Measurements on Al2O3 (R-3c) find a band gap of 8.7 eV (hR10, ceramic, >99% purity). Calculations on alpha-aluminum(III) oxide [R-3c, no. 167] (r²SCAN-relaxed geometry) with G0W0 and the Bethe-Salpeter equation, for the lowest exciton, which may be dark or indirect yield a calculated optical gap of 9.16 eV. With r²SCAN with independent particles and HSE06's gap, where absorption reaches 1 per μm, we obtain for Na2Zn3(SeO3)4 [C2/c, no. 15] (r²SCAN-relaxed geometry) (remark: by direct transitions alone, 0.15 eV above the indirect gap) a calculated optical gap of 5.26 eV. Measurements on As2O3 (P21/c) find a band gap of 4.0 eV (monoclinic). With r²SCAN+rVV10 with independent particles and HSE06's gap, where absorption reaches 1 per μm, we obtain for claudetite (arsenious oxide) (geometry from r2SCAN plus rVV10 nonlocal correlation) (remark: by direct transitions alone, 0.26 eV above the indirect gap) a calculated optical gap of 5.28 eV. Measurements on KTaO3 (Pm-3m) find a band gap of 3.62 eV (perovskite, cubic, 286 K, second of two analyses, Faraday effect). With G0W0 and the Bethe-Salpeter equation, for the lowest exciton, which may be dark or indirect, we obtain for cubic potassium metatantalate (r²SCAN-relaxed geometry) (remark: estimated for the indirect exciton, with the direct one at 4.36 eV) a calculated optical gap of 3.65 eV. In the lab, Na6Si3OS8 (monoclinic) shows a band gap of 3.57 eV. With r²SCAN with independent particles and HSE06's gap, where absorption reaches 1 per μm, we obtain for Na6Si3OS8 [P21/c, no. 14] (r²SCAN-relaxed geometry) (remark: by direct transitions alone, 0.28 eV above the indirect gap) a calculated optical gap of 4.87 eV. Experimentally, CsF (Fm-3m) has a band gap of 10.0 eV. With r²SCAN with independent particles and HSE06's gap, where absorption reaches 1 per μm, we obtain for rock-salt caesium fluoride (r²SCAN-relaxed geometry) (remark: by direct transitions alone, 0.56 eV above the indirect gap) a calculated optical gap of 7.82 eV. In the lab, Ti4O7 (phase not stated) shows an optical gap of 0.25 eV (low-temperature phase, approximate, optical absorption onset). Calculations on Magnéli phase tetratitanium heptaoxide (structure optimized with r2SCAN+U) with r²SCAN+U with independent particles and HSE06's gap, where absorption reaches 1 per μm yield a calculated optical gap of 1.26 eV. Experimentally, GaP (F-43m) has a band gap of 2.25 eV (zincblende, 300 K). Calculations on cubic gallium monophosphide (r²SCAN-relaxed geometry) with r²SCAN with independent particles and G0W0's gap, where absorption reaches 1 per μm (remark: by direct transitions alone, 0.52 eV above the indirect gap) yield a calculated optical gap of 2.93 eV. Experiment gives LiBr (Fm-3m) a band gap of 7.6 eV (NaCl structure). Calculations on rock-salt lithium bromide [Fm-3m, no. 225] (r²SCAN-relaxed geometry) with r²SCAN with independent particles and HSE06's gap, where absorption reaches 1 per μm yield a calculated optical gap of 6.22 eV. When BiTeI (P3m1) is measured, the optical gap is 0.45 eV (295 K, indirect edge, includes participating phonon energy, absorption edge). Calculations on bismuth tellurium iodide [P3m1, no. 156] (geometry from r2SCAN plus rVV10 nonlocal correlation) with r²SCAN with spin-orbit coupling, by independent particles and with the shift to HSE06's gap, where absorption reaches 1 per μm yield a calculated optical gap of 0.58 eV. With G0W0 and the Wannier-Mott model, for the lowest exciton, which may be dark or indirect, we obtain for Cs3As [P63cm] (on the r2SCAN+rVV10 structure) (remark: with the binding by the Wannier–Mott model) a calculated optical gap of 0.73 eV. When BiB3O6 (C2) is measured, the band gap is 4.55 eV (single crystal). Calculations on BIBO (BIBO) (r²SCAN-relaxed geometry) with r²SCAN with independent particles and G0W0's gap, where absorption reaches 1 per μm (remark: by direct transitions alone, 0.62 eV above the indirect gap) yield a calculated optical gap of 7.00 eV.